First-principles data

PET-OMAD-S (machine-learned potential) gives Heusler TiCu₂Al a polycrystalline longitudinal sound velocity of 5.599 km s⁻¹, a polycrystalline transverse sound velocity of 2.820 km s⁻¹ and an elastic-constant Debye temperature T_D of 398.2 K. GW (G0W0@PBE) gives zinc blende GaP in F-43m (under biaxial strain of -2.4% in the (001) plane) a calculated energy gap of 1.80 eV. Experiment gives unstrained GaP (F-43m) a band gap of 2.26 eV (approximate). PBE+D4 predicts that Ga2AlPAs2 in I-4m2 has a formation energy of -0.37 eV per atom. DFT (PBEsol) predicts that HgZn₂S₃ in P3m1 has a lowest zone-center optical phonon frequency (negative if imaginary) of 31.48 cm^-1. DFT-LDA predicts that ZnCu in R-3m has a near-Fermi-level density of states (DOS, window half-width ≈ 0.4 eV) of 0.239 states/eV per atom. PET-OMAD-S (machine-learned potential) gives ordered InP₀.₇₅Sb₀.₂₅ in P-43m a formation energy of -0.13 eV per atom. DFT (PBEsol) predicts that TiAg3 in I4/mmm has a mass density of 9.380 g cm⁻³, a mean nearest-neighbor separation of 2.817 Å, a lattice constant a of 4.159 Å, a length of lattice vector c of 7.604 Å and an avg. NN distance at the Ag site (12 neighbors) of 2.859 Å. PET-OMAD-S (machine-learned potential) gives AlBNSb in R3m (remark: without LO-TO splitting) a top zone-centre optical mode of 838 cm^-1. r2SCAN meta-GGA predicts that Ag in Fm-3m (+3% shear strain between [001] and [110]) has a bulk resistivity at room temperature of 1.8 μΩ-cm. Experimentally, unstrained Ag (fcc, Fm-3m) has a resistivity of 1.6 μΩ cm (293 K). PET-OMAD-S (machine-learned potential) predicts that ordered Mg₀.₂₅Cd₀.₇₅Te in P-43m has a mean atomic volume of 34.0 Å^3/atom. MACE-MPA-0 (machine-learned potential) gives fluorite-type PtGa₂ a bulk elastic modulus of 90 GPa. PET-OMAD-S (machine-learned potential) gives chalcopyrite LiInTe2 in I-42d a Hill shear modulus of 12.01 GPa, a Young's modulus (Voigt–Reuss–Hill average) of 31.36 GPa, a stiffness matrix element C11 of 36.53 GPa, a stiffness matrix element C12 of 20.98 GPa, a stiffness matrix element C13 of 21.82 GPa and a stiffness matrix element C33 of 39.87 GPa. LAK gives luzonite-type In₀.₂₅Ga₀.₇₅P in P-43m a conduction-band effective mass of 0.15 mₑ. r2SCAN meta-GGA gives Ru₂RhPt in P4mm an elastic-constant Debye temperature T_D of 466.4 K. PET-OMat-S (machine-learned potential) predicts that AgAuI2 in I4/mcm has a formation energy of 0.11 eV per atom. DFT (PBEsol) gives beta-cristobalite SiO₂ in I-42d a lattice constant a of 5.002 Å, a length of lattice vector c of 7.352 Å, a mass density of 2.169 g cm⁻³, a mean nearest-neighbor separation of 1.621 Å, a minimum first-shell coordination distance d_min of O of 1.621 Å and a first-shell O bond distance (max.) of 1.621 Å. In the lab, it shows a = 5.07, c = 7.17 Å (β-cristobalite). In the lab, SiO2 (phase not stated) shows a density of 2.65 g/cm³ (crystalline). DFT (PBEsol) gives vacancy-ordered double perovskite Rb₂SnCl₆ in Fm-3m a lowest zone-center optical phonon frequency (negative if imaginary) of 22.13 cm^-1. r2SCAN meta-GGA predicts that cubic Laves phase TaBe₂ has a bulk resistivity at room temperature of 29.4 μΩ-cm. DFT (PBEsol) gives rock-salt TiC in Fm-3m a mean atomic volume of 9.9 Å^3/atom. As measured, it has a volume of 10.13 Å³/atom (diffraction). GW (G0W0@PBEsol) gives ScAgSe2 in P-3m1 (+1.5% biaxial strain in the (0001) plane) a calculated energy gap of 1.55 eV. PET-OMAD-S (machine-learned potential) predicts that hexagonal NbB₂ has a Hill shear modulus of 184.2 GPa, a Young's modulus (Voigt–Reuss–Hill average) of 444.5 GPa, a stiffness matrix element C11 of 523.3 GPa, a stiffness matrix element C12 of 99.28 GPa, a stiffness matrix element C13 of 175.4 GPa and a stiffness matrix element C33 of 344.6 GPa. When it is measured, the Young's modulus is 637.43 GPa (293 K). r2SCAN meta-GGA predicts that α-LiAlO₂ ((11-20)-plane biaxial strain: +1.6%, cell clamped out of plane) has a conduction-band effective mass of 0.51 mₑ. DFT-LDA predicts that rock salt NaCl in Fm-3m (under biaxial strain of +0.75% in the (001) plane) has a mean atomic volume of 20.9 Å^3/atom. In the lab, unstrained NaCl (Fm-3m) shows a volume of 21.99 Å³/atom (293 K, diffraction). DFT (PBEsol) gives RbLaS₂ in R-3m (remark: without LO-TO splitting) a top zone-centre optical mode of 237 cm^-1. PBEsol+D3(BJ) predicts that AlB₂N₃ in I-4m2 (under biaxial strain of +0.5% in the (100) plane) (remark: doubtful) has a hole effective mass (harmonic mean over directions) of 0.798 mₑ. DFT-LDA gives NiIr₃ in P4/mmm a near-Fermi-level density of states (DOS, window half-width ≈ 0.2 eV) of 1.089 states/eV per atom, an average Fermi velocity of 4.167 10⁵ m/s, a Hill shear modulus of 198.9 GPa, a Young's modulus (Voigt–Reuss–Hill average) of 504.0 GPa, a stiffness matrix element C11 of 661.5 GPa and a stiffness matrix element C12 of 194.4 GPa. PET-OMat-S (machine-learned potential) gives ordered AlP₀.₅Sb₀.₅ in R-3m a formation energy of -0.14 eV per atom. DFT (PBEsol) gives cadmoselite (CdSe) a mean atomic volume of 28.2 Å^3/atom. Experiment gives it a volume of 28.05 Å³/atom (diffraction). DFT (PBE) predicts that SrPd₂As₂ in I4/mmm has a near-Fermi-level density of states (DOS, window half-width ≈ 0.2 eV) of 0.394 states/eV per atom. PET-MAD-S 1.6 (machine-learned potential) gives GaBP₂ in R3m (uniaxial strain ε = +3% along [11-20]) an E(ε) − E(0) of 7.627 meV per atom and an applied uniaxial stress (σ > 0 for tension) of 5.168 GPa. PBE0@PBE predicts that In2AlAs3 in I-4m2 has a calculated lowest direct bandgap of 1.590 eV. DFT (PBE) predicts that NaNCO in R3m has a hole effective mass (harmonic mean over directions) of 2.628 mₑ.